Calculations on HgLiP (space group F-43m) (+2% (111) biaxial strain) with HSE06 (remark: doubtful: the gap is so narrow that the bands may be crossed or inverted) yield a calculated bandgap of 0.10 eV. With LDA, we obtain for Br2I2InLi (space group P2/m) (+2% (100) biaxial strain, out-of-plane dimension fixed) a calculated bandgap of 1.32 eV. Calculations on BaSe (space group P6_3/mmc) (at 0.5 GPa, starting from the wurtzite structure) with HSEsol yield a calculated bandgap of 3.03 eV. As measured, BaSe (Fm-3m) at ambient pressure has a band gap of 3.6 eV. With PBE+D3(BJ), we obtain for ordered WS1.5Se0.5 (space group P-3m1) (ordered, space group P-3m1, 20% unlike pairs) a calculated bandgap of 0.57 eV.